First-principles data

Q: What does r2SCAN meta-GGA give for Sr3Rh4Zn2 (C2/m, No. 12)?
A: The 44 component of the elastic stiffness tensor in Voigt notation is 35.7 GPa, the 55 component of the elastic stiffness tensor in Voigt notation is 24.7 GPa, the 66 component of the elastic stiffness tensor in Voigt notation is 22.2 GPa, the 15 component of the elastic stiffness tensor in Voigt notation is -8.5 GPa, the 25 component of the elastic stiffness tensor in Voigt notation is 14.7 GPa and the 35 component of the elastic stiffness tensor in Voigt notation is 15.3 GPa.

Task: estimate the r2SCAN+rVV10 result for C20H18I4N4O2 (P-1, No. 2).
Answer: n-type DOS effective mass 1.4 m_0, NC (300 K) 4.1e+19 cm⁻³, spacing of the two lowest CBs 0.05 eV, effective mass of a hole (m*h) 0.18 m_0, hole density-of-states effective mass 1.5 m_0 and VB effective density of states at 300 K 4.7e+19 cm⁻³

Q: What does r2SCAN meta-GGA give for Zr3Cu2Au (P4mm, No. 99)?
A: The zirconium 4d occupation number per atom is 3.2, the centre of gravity of the occupied Zr 4d states with respect to the Fermi energy is -1.82 eV, the copper 3d occupation number per atom is 9.7, the centre of gravity of the occupied Cu 3d states with respect to the Fermi energy is -3.25 eV, the gold 5d occupation number per atom is 9.5 and the centre of gravity of the occupied Au 5d states with respect to the Fermi energy is -5.51 eV.

Task: estimate the r2SCAN meta-GGA result for Na2NbS3 (P-1, No. 2).
Answer: Bader partial charge averaged over Na sites 0.86 e, Bader partial charge averaged over Nb sites 1.86 e and Bader partial charge averaged over S sites -1.19 e

Q: What does r2SCAN meta-GGA give for Pd2PtGa (Fmmm)?
A: The average volume per atom is 14.8 Å^3/atom.

Task: estimate the r2SCAN meta-GGA result for TaNbGe4 (C2/m).
Answer: tantalum 5d occupation number per atom 4.2, centre of gravity of the occupied Ta 5d states with respect to the Fermi energy -2.21 eV, niobium 4d occupation number per atom 4.4, centre of gravity of the occupied Nb 4d states with respect to the Fermi energy -2.12 eV, germanium 4s occupation number per atom 1.3 and centre of gravity of the occupied Ge 4s states with respect to the Fermi energy -8.25 eV

Q: What does r2SCAN meta-GGA give for Ag2Au4Sb (I4/mmm)?
A: The 450 nm reflectance is 64 %, the 550 nm reflectance is 70 %, the 633 nm reflectance is 67 % and the 650 nm reflectance is 68 %.

Task: estimate the r2SCAN meta-GGA result for La2PdAg3Sn4 (P-4m2, No. 115).
Answer: closest Ag–Sn contact distance 2.66 Å, closest Pd–Sn contact distance 2.71 Å and closest La–Sn contact distance 3.51 Å

Task: estimate the r2SCAN+rVV10 result for C16H12Cl2O3 (Cc, No. 9).
Answer: E_above_hull 236 meV per atom, crystal binding energy relative to isolated atoms 5.12 eV atom⁻¹ and ρ_calc 1.60 g cm⁻³

Q: What does r2SCAN meta-GGA give for Zr3PdPt2Zn2Al (Amm2, No. 38)?
A: The Re εr at 633 nm wavelength is 2.9 and the imaginary dielectric function ε2(633 nm) is 29.

Q: What does r2SCAN+rVV10 give for Rb2CuBrCl3 (Aea2, No. 41)?
A: The calculated direct band gap is 0.82 eV.

Task: estimate the r2SCAN meta-GGA result for Nb2BP (P63/mmc, No. 194).
Answer: CIE 1976 lightness 74, colour parameter a* 1, b* value 0.00 and CIELAB chroma C* 1

Task: estimate the r2SCAN meta-GGA result for TiTa2Rh (P4mm, No. 99).
Answer: interband contribution to ε2 at 3 eV 16 and interband contribution to ε2 at 5 eV 11

Task: estimate the r2SCAN meta-GGA result for BaAg2Sn2 (I4/mmm, No. 139).
Answer: E_f -0.43 eV atom⁻¹

Q: What does r2SCAN meta-GGA give for Sr3Al2Si3 (Cmcm)?
A: The E_f is -0.39 eV atom⁻¹.

Task: estimate the r2SCAN meta-GGA result for UCo5 (R-3m, No. 166).
Answer: average QTAIM atomic volume of U 18.5 Å^3 and average QTAIM atomic volume of Co 12.1 Å^3

Q: What does r2SCAN+U give for RbVOF3 (Pbam, No. 55)?
A: The average volume per atom is 16.1 Å^3/atom.
When it is measured, the volume is 15.86 Å³/atom (93 K, diffraction).

Task: estimate the r2SCAN meta-GGA result for Ta5GeB2 (I4/mcm).
Answer: absorption cross section per particle volume (C_abs/V) for a small sphere immersed in water, 400 to 700 nm 13 μm²/μm³ and absorption cross section per particle volume (C_abs/V) for a small sphere immersed in water, 700 to 1350 nm 4.4 μm²/μm³

Task: estimate the r2SCAN+rVV10 result for K2ReCl4F2 (I4/mmm).
Answer: electron effective mass in the ab plane 9.0 m_0

Task: estimate the r2SCAN meta-GGA result for Au3Bi (Pmmn, No. 59).
Answer: average volume per atom 21.0 Å^3/atom

Task: estimate the r2SCAN meta-GGA result for B2 RhBe.
Answer: incompressibility 226 GPa

Q: What does r2SCAN meta-GGA give for CoNi2Pt (I4/mmm, No. 139)?
A: The mean ε2 over 800–2500 nm (interband only, no Drude term) is 40.

Task: estimate the r2SCAN+rVV10 result for AcMg3Sb3 (R-3, No. 148).
Answer: principal EFG component Vzz at the Ac site -2.15 ×10²¹ V/m², quadrupole asymmetry parameter for actinium 0.00, principal EFG component Vzz at the Mg site 0.25 ×10²¹ V/m², quadrupole asymmetry parameter for magnesium 0.55, magnitude of the Mg quadrupole coupling constant 1.22 MHz and highest Mg NQR frequency 0.347 MHz

Q: What does r2SCAN meta-GGA give for Mn4Pd15Au (P4/mmm)?
A: The density of states at the Fermi level is 0.85 per eV per atom.